DFT results

La3YO6 [Ia-3] was studied in r2SCAN+rVV10, where its shear modulus μ equals 45 GPa and its Young's modulus equals 121 GPa.

AsPO5 [P212121] was studied in HSE06 hybrid DFT, where its magnetization M equals 0.00 μB per atom.

Within r2SCAN+rVV10, Sr4BiO7 [P21] is found to have a shear modulus μ of 42 GPa and a Young's modulus of 109 GPa.

Within r2SCAN meta-GGA, Mn4Ru3Ga2 [P-1] is found to have a shear modulus μ of 65 GPa and a Young's modulus of 170 GPa.

AuW23N48 [P1] was studied in HSE06 hybrid DFT, where its computed band gap equals 0.26 eV.

Ca6Ga7O16 [I-43d] was studied in r2SCAN meta-GGA, where its density ρ equals 3.53 g/cc, its energy relative to the most stable decomposition products equals 46 meV/atom, its E_coh per atom equals 5.22 eV per atom and its density of states at the Fermi level equals 0.06 per eV per atom.

Th2FeB10 [Pbam] was studied in r2SCAN meta-GGA, where its shear modulus μ equals 173 GPa and its Young's modulus equals 409 GPa.

Within r2SCAN meta-GGA, Cu2CdGeSe2S2 [Pmn21] is found to have a magnetization M of 0.00 μB per atom.

Within r2SCAN+rVV10, TmTe5 [Cmcm] is found to have an elongation of the equilibrium crystal habit of 1.34, a degree of flatness of the equilibrium particle shape of 2.19, a proportion of the equilibrium particle surface occupied by the dominant facet type of 45 %, an area-averaged γ of the equilibrium crystal shape (ECS) of 0.26 J/m2, a formation energy of a 5-nanometer particle of -0.518 eV per atom and an ECS sphericity of 0.79.

BaSn3O4 [P-3m1] was studied in HSE06 hybrid DFT, where its computed band gap equals 1.98 eV.

ErInTe2 [R-3m] was studied in r2SCAN+rVV10 (remark: 4f moments left out), where its magnetization M equals 0.00 μB per atom.

Within r2SCAN meta-GGA, the (105) Fe3Pt2 surface [I4/mmm] (remark: on (105), next to Fe) is found to have a kinetic barrier to dissociation of surface-bound H2S with the r2SCAN meta-GGA of 0.30 eV, an energy of dissociatively adsorbed H2S with adjacent fragments, using the r²SCAN functional of -2.03 eV and a r2SCAN transition-state energy for H2S dissociation of -0.314 eV.

ZnBeTe2 [P-4m2] was studied in HSE06 with spin-orbit coupling, where its linear-in-k spin-splitting parameter of the conduction band edge from HSE06 equals 0.19 eV Å, its Rashba contribution to the spin texture at the conduction band edge (HSE06) equals 0.00 %, its single-axis share of the spin texture at the conduction band minimum in HSE06 equals 50 %, its HSE06-calculated overall uniaxial share of spin polarisation at the conduction band edge equals 50 %, its HSE06 VBM valley splitting equals 0.000 meV and its direct–fundamental bandgap difference ΔE_g in HSE06 with SOC equals 0.29 eV.

YSbSe3 [P21/m] was studied in DD-RSH-CAM with spin-orbit coupling, where its computed band gap equals 1.40 eV.

A S interstitial defect in Ag2GeO3 [P212121] was studied in the study of a defect (r2SCAN, against HSE06's band edges), where its formation energy of the defect with the Fermi level at mid-gap, under growth conditions that favour it equals 7.19 eV and its formation energy of the interstitial with the Fermi level at midgap, referenced to the pure element equals 1.58 eV.

ScPtAl [Pnma] was studied in r2SCAN meta-GGA, where its E_f equals -1.24 eV per atom.

Within HSE06 hybrid DFT, Tl2Cu2Hf3Se8 [C2/m] is found to have a HSE06 hole complexity factor of 4.3, a HSE06 hole effective mass along the lightest direction of 0.22 mₑ, a maximum effective mass of holes over all directions with the HSE06 hybrid functional of 31.31 mₑ, a minimum vertical separation between the two highest valence bands near the VBM (HSE06) of 0.22 eV, an assured valence-band Fermi surface complexity factor N_v*K* from HSE06 of 3.7 and an assured hole density-of-states effective mass (HSE06) of 1.06 mₑ.

Within r2SCAN meta-GGA, HgAsO3 [P-31m] is found to have a depth of the in-gap state of the self-trapped hole of 0.99 eV, a hole self-trapping energy of 0.29 eV and an O-site self-trapped hole (STH) level above the valence band edge of 0.00 eV.

Within HSE06 hybrid DFT, Be15InGe16P32 [P-4] is found to have a density ρ of 3.53 g/cc and an energy relative to the most stable decomposition products of 23 meV/atom.

SrCu3Se3 [R-3] was studied in r2SCAN meta-GGA, where its K_0 equals 54 GPa.

the (10-1) CsC2N5 surface [C2/c] was studied in r2SCAN meta-GGA, where its IP equals 7.12 eV.

Within HSE06 hybrid DFT, Pr2Ti2O5S2 [I4/mmm] (remark: 4f levels left out) is found to have a computed E_g^dir of 2.06 eV and a bandgap calculated with spin–orbit coupling (SOC) of 1.98 eV.

CaBiScSe4 [P2/m] was studied in HSE06 hybrid DFT, where its computed band gap equals 1.31 eV.

Ba2Ta2O7 [Cmcm] was studied in r2SCAN meta-GGA, where its self-trapped electron level depth equals 0.88 eV, its E_ST (electron) equals 0.26 eV and its E_CBM − E_level for an electron self-trapped on tantalum equals 0.88 eV.

Within r2SCAN meta-GGA, Pd5Ga2 [Pnma] (NSP calculation) is found to have a mean atomic volume of 14.7 Å³/atom. In the lab, Pd5Ga2 (Pnma) shows a volume of 14.69 Å³/atom (diffraction).

Tb2PbTe [R-3m] was studied in r2SCAN meta-GGA, where its shear modulus μ equals 34 GPa and its Young's modulus equals 84 GPa.

TaIn31Sn16S16 [P2] (NSP calculation) was studied in r2SCAN+rVV10, where its density ρ equals 5.26 g/cc, its E_coh per atom equals 3.30 eV per atom and its density of states at the Fermi level equals 0.048 per eV per atom.

Within r2SCAN meta-GGA, Hf2Zr6Pd3Ag [P4/mmm] is found to have a mean atomic volume of 20.2 Å³/atom.

Li3BiBr6 [C2/m] was studied in r2SCAN+rVV10, where its E_f equals -1.36 eV per atom.

Within r2SCAN meta-GGA, the (010) PaFeAl surface [C2/m] (NSP calculation) is found to have a work function Φ of 3.97 eV.

Within HSE06+D3, Al4SnSb2Te [I-42m] is found to have a computed band gap of 1.58 eV.

Within r2SCAN meta-GGA, Zr35Ti36IrAl36 [R-3m] is found to have a density ρ of 5.08 g/cc, an energy relative to the most stable decomposition products of 57 meV/atom, an E_coh per atom of 5.03 eV per atom and a density of states at the Fermi level of 0.89 per eV per atom.